First-principles data

r2SCAN+D3(BJ)-ATM predicts that the (100) surface of Cs2RhF4Cl2 [I4/mmm] (13.8 Å film) has a magnetic moment of 0.1 μB/atom.

AM05 gives an Au₄Pd₄Cr(110) slab [I4/mmm] (11.9 Å film) (remark: not the ground state) a magnetic moment of 0.4 μB/atom.

r²SCAN gives a Cu₂GdSi₂(100) slab [I4/mmm] (4.0 Å film) a magnetic moment of 1.4 μB/atom.

LDA+SOC predicts that UPS [P4/nmm] has a magnetic moment of 0.2 μB/atom. Experiment gives it a saturation moment per atom of 0.3433 μB (single crystal, 20 K, vibrating-sample magnetometry).

mBEEF gives a freestanding sheet of rhombohedral CrCl₃ [R3̄] (1 layer) a magnetic moment of 0.8 μB/atom.

GGA-PBEsol predicts that a (100) film of Pt4Ni4Ga (about 8 Å thick (on the ordered crystal's own axes), with Fe for the outermost Ni) has a magnetic moment of 0.8 μB/atom.

r2SCAN+rVV10 predicts that a freestanding sheet of IrLi₂Cl₆ [R3̄] (1 layer) has a magnetic moment of 0.1 μB/atom.

WC gives GaNi₆Mn [P6̄m2] a magnetic moment of 0.6 μB/atom.

HISS gives a freestanding sheet of CuS₂C₂O₆F₆ [P1̄] (1 layer) a magnetic moment of 0.1 μB/atom.

r²SCAN predicts that a Ga₂NiRh₃(112̄0) slab [P3̄m1] (8.4 Å film) has a magnetic moment of 0.3 μB/atom.

HISS gives the (110) surface of Co2NiCu2 [I4mm] (6.9 Å film) (remark: doubtful: the cells may be in different spin or electronic states, so their differences needn't come from the stated change) a magnetic moment of 0.9 μB/atom.

GGA-PBEsol gives BaRuPtO6 [P312] a magnetic moment of 0.2 μB/atom.

PBEsol+SOC gives a CrScO₄(110) slab [I4₁/amd] (4.8 Å film) a magnetic moment of 0.2 μB/atom.

GGA-PBEsol predicts that CrV₂B₆ [P6/mmm] has a magnetic moment of 0.1 μB/atom.

HSE12s gives the (010) surface of Hf2CrN3 [Immm] (8.9 Å film) a magnetic moment of 0.4 μB/atom.

HSE03 gives a SnFeCu₂S₄(100) slab [I4̄2m] (13.5 Å film) (remark: not the ground state) a magnetic moment of 0.5 μB/atom.